{"compound": "Ba2AgP", "space_group": "R3m", "method": "DFT (LDA)", "calculated smallest direct gap [eV]": 0.944}
{"compound": "BeAg2HfTe3Se", "space_group": "P1", "method": "DFT-r2SCAN", "calculated smallest direct gap [eV]": 1.707}
{"compound": "ordered ReAs1.5P2.5", "space_group": "P1", "method": "mBJ", "calculated smallest direct gap [eV]": 0.321}
{"compound": "InCl2I", "space_group": "C2/m", "method": "HSE06+D3", "calculated smallest direct gap [eV]": 3.699}
{"compound": "copper(I) dicyanamide", "space_group": "Cmcm", "system": "(010) plane strained biaxially by +1%", "method": "HSE06+D3", "calculated smallest direct gap [eV]": 4.090, "E_strain [meV atom⁻¹]": 0.093, "mean in-plane stress σ∥ (positive = tensile) [GPa]": 0.348}
{"compound": "Al4SiC4", "space_group": "P6_3mc", "system": "under uniaxial strain of +0.75% in the [11-20] direction", "method": "AM05", "calculated smallest direct gap [eV]": 1.651, "experimental value": "unstrained Al4SiC4 (hexagonal wurtzite-type Al4SiC4, P63mc): smallest direct gap = 3.2 eV (phase modulated spectroscopic ellipsometry)"}
{"compound": "KHBrI", "space_group": "Pm", "method": "GW (G0W0@HSE06)", "calculated smallest direct gap [eV]": 6.532}
{"compound": "gallium(II) oxide", "space_group": "Imm2", "system": "under uniaxial strain of +0.5% in the [010] direction", "method": "revPBE0", "calculated smallest direct gap [eV]": 3.577}
{"compound": "CaTl2SnSe4", "space_group": "I-42m", "method": "DFT-HSE06", "calculated smallest direct gap [eV]": 1.407, "directionally averaged hole effective mass (harmonic mean) [m_e]": 0.434}
{"compound": "HgAlSeI", "space_group": "P3m1", "system": "same cell size and shape as HgAlTeI", "method": "DFT-HSE06", "calculated smallest direct gap [eV]": 1.434}
{"compound": "Mg2Be3S4Se", "space_group": "Imm2", "method": "DD-r2SCANH", "calculated smallest direct gap [eV]": 4.401}
{"compound": "YInGe2O7", "space_group": "C2", "system": "under biaxial strain of +2% in the (001) plane, other dimensions fixed", "method": "DFT-HSE06", "calculated smallest direct gap [eV]": 4.450}
{"compound": "Na4SSe", "space_group": "P4/mmm", "method": "DFT-HSE06", "calculated smallest direct gap [eV]": 3.228}
{"compound": "Ga2AlInAs3Sb", "space_group": "Cm", "system": "-1% biaxial strain in the (100) plane", "method": "DFT-HSE06", "calculated smallest direct gap [eV]": 1.107}
{"compound": "ordered RbIn0.5Ga0.5S2", "space_group": "P2/m", "method": "DFT (LDA)", "calculated smallest direct gap [eV]": 1.474}
{"compound": "LiGaSiSe4", "space_group": "I-4", "method": "HISS", "calculated smallest direct gap [eV]": 4.181}